Calculated properties

Crystal, Symmetry, Case, Method, Remark, Result, experiment
SnPtS4, "P-3m1, #164", -, PBE+D3(BJ), -, unit cell dimension a 3.614 Å; cell length c 10.66 Å; ρ 6.089 g/cm³; average nearest-neighbour interatomic distance 2.485 Å; shortest bond length from Pt to its first coordination sphere 2.401 Å; longest Pt bond length in the first coordination shell 2.401 Å, -
AlB2-type ScB2, "P6/mmm, #191", uniaxial strain ε = -0.5% along [1-100], r2SCAN, -, wavenumber of the lowest-lying optical phonon at the Brillouin zone centre (negative if imaginary) 418.8 cm^-1, -
ZnV2O6, C2, +1.5% biaxial strain in the (001) plane, r2SCAN, "doubtful: the k-points may have missed a band edge, or a crossing of bands", CBM effective mass 4.02 m_e, -
zinc-blende AlP, F-43m, at 6 GPa, r2SCAN+D3(BJ), -, total (electronic + ionic) dielectric constant 9.2, AlP (F-43m) at ambient pressure: static permittivity = 9.8 (compilation)
MgCo6Si4Ge2, "P3m1, #156", -2% (0001) biaxial strain, PBEsol, -, electronic density of states near the Fermi level (within about 0.4 eV) 0.519 states/eV per atom; strain energy per atom 13.35 meV atom⁻¹; mean biaxial stress (tension positive) -9.010 GPa, -
RbK2Mn2F7, "I4/mmm, #139", +0.5% (001) biaxial strain, vdW-DF, not the ground state, CBM effective mass 3.03 m_e, -
CdSnP2, "P3m1, #156", -, PBEsol, -, electronic density of states near the Fermi level (within about 0.2 eV) 0.165 states/eV per atom; Fermi-surface average of v_F 2.969 10⁵ m/s, -
InBr, -, 2D sheet, PBE, -, CBM depth below vacuum 2.65 eV, -
Sc3Al2N5, R-3m, -, PBEsol, -, hole eff. mass (directional harmonic avg.) 0.440 m_e, -
rock salt PbTe, "Fm-3m, #225", uniaxial strain ε = +1% along [001], HSE06@PBE, -, calculated bandgap 1.16 eV, "unstrained PbTe (rock salt, Fm-3m): band gap = 0.19 eV (4 K, earlier experiment)"
MoWO5, Pmc21, -, PET-OMat-S (machine-learned potential), doubtful: it relaxed to a cell whose proportions differ from the given one's by over 8%; without LO-TO splitting, ω_max(Γ) 718 cm^-1, -
MnTe, "P63/mmc, #194", -, PBE+rVV10L, -, Fermi-surface average of v_F 3.282 10⁵ m/s; maximum spin magnetic moment on a single atom 3.701 Bohr magnetons, "ordered moment = 4.62 μB (for Mn, at 2 K, by neutron diffraction, on a single crystal)"